First-principles data

Q: What does r2SCAN give for NaZnGaF6 (space group Pc)?
A: The density ρ is 4.15 g/cc, the decomposition energy (negative if stable) is 21 meV atom⁻¹ and the E$_{coh}$ is 4.02 eV/atom.

Q: What does r2SCAN give for the praseodymium cobalt iodide Pr$_{2}$Co$_{2}$I (space group P6$_{3}$/mmc, No. 194)?
A: The elongation of the Wulff shape is 1, the flatness of the Wulff construction is 2.27, the surface area fraction of the dominant form on the equilibrium crystal shape is 49 %, the Wulff-averaged surface energy is 0.68 J/m², the formation energy ΔE$_{f}$ for a 5 nm crystallite is -0.428 eV/atom and the sphericity of the equilibrium crystal shape is 0.84.

Task: estimate the r2SCAN+rVV10 result for the (001) surface of CsRu4As3 (space group P4/mmm).
Answer: surface energy per unit area 0.49 J/m²

Q: What does r2SCAN-D4 give for TON-type SiGeO4 with 0 CF2 bridges?
A: The density ρ is 2.66 g/cc.

Task: estimate the r2SCAN result for the strontium palladium arsenide Sr$_{3}$Pd$_{2}$As$_{2}$ (space group Immm, No. 71).
Answer: formation energy -0.88 eV/atom

When As2O3 (P21/c) is measured, the formation enthalpy is -313 kcal/mol for As4O6 (monoclinic, 298 K).
Task: estimate the r2SCAN result for claudetite II (As$_{2}$O$_{3}$) (space group P2$_{1}$/c, No. 14).
Answer: formation energy -1.26 eV/atom

Q: What does PBE give for the Ca–InP(110) junction with 1 ML of MgS inserted at the interface?
A: The electron barrier Φ$_{e}$ is 0.128 eV, the midgap state density (log10) is 13.85 per eV and cm² and the separation work is 1.08 J/m².

Task: estimate the r2SCAN+rVV10 result for the (111) surface of AuIn2 (space group Fm-3m).
Answer: surface energy per unit area 0.85 J/m²

In the lab, CuSbSe2 (Pnma) shows an ionisation energy of 4.88 eV (hydrazine solution-processed film).
Q: What does PBE give for the (001) surface plane of příbramite (CuSbSe$_{2}$) (space group Pnma, No. 62)?
A: The VBM depth below vacuum is 5.27 eV.

Experiment gives Li2CdSnSe4 (Pna21) a volume of 25.80 Å³/atom (293 K, diffraction).
Q: What does r2SCAN+rVV10 give for Li2CdSnSe4 (space group Pmn21)?
A: The mean atomic volume is 25.8 A^3/atom.

Q: What does r2SCAN+rVV10 give for the thallium scandium fluoride TlScF$_{6}$ (space group R$\bar{3}$, No. 148)?
A: The mean atomic volume is 14.3 A^3/atom.

Task: estimate the r2SCAN result for the molybdenum iridium silicide MoIrSi (space group Pnma, No. 62).
Answer: magnetization M 0.00 μB/atom

Q: What does r2SCAN give for the tungsten osmium boride WOsB$_{4}$ (space group P$\bar{6}$m2, No. 187)?
A: The density ρ is 12.50 g/cc, the decomposition energy (negative if stable) is 61 meV atom⁻¹, the E$_{coh}$ is 7.11 eV/atom and the total density of states (TDOS) at E$_{F}$ is 0.29 per eV per atom.

Task: estimate the r2SCAN result for the niobium nickel germanide NbNiGe (space group Pnma, No. 62).
Answer: magnetization M 0.00 μB/atom

Q: What does PBE give for the (110) surface plane of barium iridium silicide BaIrSi$_{3}$ (space group I4mm, No. 107)?
A: The surface energy per unit area is 0.92 J/m².

Q: What does r2SCAN give for CaTmBC$_{2}$ (space group I4mm, No. 107) (remark: 4f moments left out)?
A: The magnetization M is 0.00 μB/atom.

Q: What does PBEsol give for WS2: monolayer WS2 with 3 S removed, structure 5819f9?
A: The E − E$_{initial}$ is 0.15 eV.

Task: estimate the r2SCAN+rVV10 result for Sn$_{2}$TeO$_{7}$ (space group I$\bar{4}$2d, No. 122).
Answer: density ρ 6.84 g/cc, decomposition energy (negative if stable) 45 meV atom⁻¹ and E$_{coh}$ 4.47 eV/atom

Q: What does r2SCAN give for the barium strontium aluminum silicide BaSr$_{2}$Al$_{2}$Si$_{2}$ (space group Immm, No. 71)?
A: The formation energy is -0.47 eV/atom.

Task: estimate the RPBE result for the (10$\bar{1}$1) surface plane of uranium hafnium nitride UHfN$_{2}$ (space group R$\bar{3}$m, No. 166).
Answer: H adsorption energy (RPBE) -0.60 eV

Q: What does PBE give for the (100) surface plane of ReIr intermetallic (space group Pmma, No. 51)?
A: The WF is 5.37 eV.

Task: estimate the optB86b-vdW result for Si$_{2}$O$_{3}$Cl$_{2}$ (space group P321, No. 150).
Answer: magnetization M 0.00 μB/atom

Q: What does r2SCAN give for the thorium copper phosphide ThCu$_{2}$P$_{2}$ (space group P$\bar{3}$m1, No. 164)?
A: The density ρ is 7.75 g/cc, the decomposition energy (negative if stable) is 26 meV atom⁻¹ and the E$_{coh}$ is 4.98 eV/atom.

Q: What does PBE give for the tantalum nitride Ta$_{4}$N$_{5}$ (space group I4/m, No. 87)?
A: The magnetization M is 0.00 μB/atom.

Q: What does r2SCAN give for a neutral vacant oxygen site (Va$_{\mathrm{O}}$) in cubic BaSnO$_{3}$ (space group Pm$\bar{3}$m, No. 221)?
A: The ΔM$_{tot}$ per vacancy is 0.00 Bohr magnetons.

Task: estimate the r2SCAN result for the yttrium silver telluride YAgTe$_{2}$ (space group P3m1, No. 156).
Answer: mean atomic volume 31.9 A^3/atom

Q: What does r2SCAN+rVV10 give for GeI$_{2}$ (space group R$\bar{3}$m, No. 166)?
A: The magnetization M is 0.00 μB/atom.

Task: estimate the HSE (33% exact exchange) defect energies in mass action result for a solid solution of 36 mol% MgTe in ZnTe, P-doped at a level of 10^18.5 cm⁻³, grown under hydrogen (10^−1 bar, 830 °C, anion share 0.67) and thermally annealed at 450 °C.
Answer: log10 of the p-type carrier density in 1/cm³ 17.28

Task: estimate the PBE bands corrected to HSE06 with PBE electron-phonon scattering, in energy-diffusion and device equations result for 3C-SiC (10 µm thick, doping 3.5e15 cm⁻³).
Answer: BV 837 V and maximum electric field at breakdown 1.14 MV/cm

Q: What does an optimally tuned hybrid (PBE-based) give for anti-CdCl2-type Cs$_{2}$O (space group R$\bar{3}$m, No. 166)?
A: The tuned short-range Hartree–Fock exchange fraction is 14.7 % and the spread of the WF selected for tuning is 2.45 Å².

Task: estimate the r2SCAN result for the radium copper sulfide RaCu$_{2}$S$_{2}$ (space group C2/m, No. 12).
Answer: magnetization M 0.00 μB/atom

Q: What does r2SCAN give for the europium copper arsenide EuCu$_{4}$As$_{2}$ (space group R$\bar{3}$m, No. 166)?
A: The formation energy is -0.44 eV/atom.